Calculated properties

| Formula | Symmetry | Case | Theory | Resistivity at 300 K [μΩ cm] | experimental value |
|---|---|---|---|---|---|
| LaZn5 | P6/mmm | - | r2SCAN | 30.7 | - |
| NbMoN2 | Pmm2 | on the lattice of WMoN2 | r2SCAN | 18.1 | - |
| C15 ZrZn₂ | - | -3% uniaxial strain along [001], other dimensions held | PBEsol | 64.0 | - |
| B2 rhodium aluminide | Pm3̄m, no. 221 | at 4.5 GPa | r2SCAN | 3.9 | - |
| trigonal Zr₄Al₂CN | P3̄m1, no. 164 | - | PBEsol | 34.7 | - |
| fcc silver | - | - | PBEsol | 1.6 | resistivity = 1.6 μΩ cm (bulk) |
| AlB2-type VB2 | P6/mmm | at 10 GPa | r2SCAN | 7.0 | VB2 (P6/mmm) at ambient pressure: resistivity = 23 μΩ cm (298 K) |
| hexagonal tungsten carbide | - | - | r2SCAN | 12.9 | resistivity = 19 μΩ cm |
| B2 CaCd | Pm3̄m, no. 221 | - | PBEsol | 11.0 | - |
| hexagonal close-packed lithium | - | - | PBEsol | 10.0 | Li (bcc, Im-3m): resistivity = 8.5 μΩ cm (273 K, limit for highest purity, annealed) |
| PtCuAl | P3m1 | - | PBEsol | 8.7 | - |
| Cu | Fm-3m | - | PBEsol | 1.7 | resistivity = 1.678 μΩ cm (polycrystal, 293 K, handbook value) |
| tetragonal TaMo₃ | P4/mmm, no. 123 | on the lattice of WMo3 | PBEsol | 4.0 | - |
| trigonal HfTi₂C₃ | P3̄m1, no. 164 | - | r2SCAN | 13.4 | - |
| WTaGe2Si2 | P4/mmm | - | PBEsol | 17.0 | - |
| β-cobalt aluminide | - | -1.5% biaxial strain in the (001) plane, other dimensions held | PBEsol | 3.6 | unstrained CoAl (Pm-3m): resistivity = 16.6 μΩ cm |